Compound	Symmetry	System	measured	Theory	Result
Sc2SnC MAX phase(20-21) slab	-	-	-	r2SCAN	surface energy 1.28 J/m²
alpha-Sr2VO4	I4/mmm	-	Sr2VO4 (I4/mmm): band gap = 0.2 eV (film, optical conductivity)	HSEsol	theoretical energy band gap 2.17 eV
LuWO4	Cmmm	-	-	r2SCAN+U	net magnetization 0.00 Bohr magnetons per atom
SrZn2O3	Cmc21	-	-	r2SCAN	B0 113 GPa
AgCuIn2Te2Se2	C2	(20-1) surface	-	r2SCAN+rVV10	surface energy 0.43 J/m²
PbLa2Te4 (lead lanthanum telluride)	I-42d, #122	-	-	HSE06	theoretical lowest direct bandgap 1.79 eV; theoretical electronic band gap Eg with SOC included 1.30 eV
Ag8Al7CrO16	P-3m1	-	-	r2SCANh	density 6.36 g cm⁻³; decomposition energy (negative if stable) 2 meV/atom
Sc2PtSi (scandium platinum silicide)	P21/m, #11	-	-	r2SCAN	V/N 18.8 A^3/atom
SrIn2S4 (strontium indium sulfide)	Pnma, #62	-	-	r2SCAN+rVV10	minimum swap energy ΔE_swap over pairs of unlike atoms 2.30 eV
La3HgN	Pm-3m	(211) surface	-	r2SCAN	WF 2.55 eV
Sc2AsSe	P63/mmc, #194	-	-	r2SCAN+rVV10	V/N 20.4 A^3/atom
Ta3N5 (tantalum(V) nitride)	Cmcm, #63	-	density = 9.85 g/cm³	r2SCAN+rVV10	density 10.00 g cm⁻³; decomposition energy (negative if stable) -71 meV/atom; cohesive energy per atom 7.44 eV per atom
ordered Sc0.25In0.75N	Cm, #8	-	-	DD-RSH-CAM with spin-orbit coupling	theoretical DD-RSH-CAM minimum direct gap minus fundamental gap 0.00 eV
Ag2CdSiTe4	I-42m, #121	-	-	r2SCAN+rVV10	ΔEf -0.18 eV per atom
ordered GeSe0.5S0.5	Pmc21, #26	-	-	r2SCAN+rVV10	density 4.75 g cm⁻³; decomposition energy (negative if stable) 31 meV/atom; cohesive energy per atom 3.70 eV per atom
Bi15GaZr16O56 (bismuth gallium zirconium oxide)	R-3m, #166	-	-	r2SCAN	density 7.34 g cm⁻³; decomposition energy (negative if stable) 74 meV/atom; cohesive energy per atom 5.84 eV per atom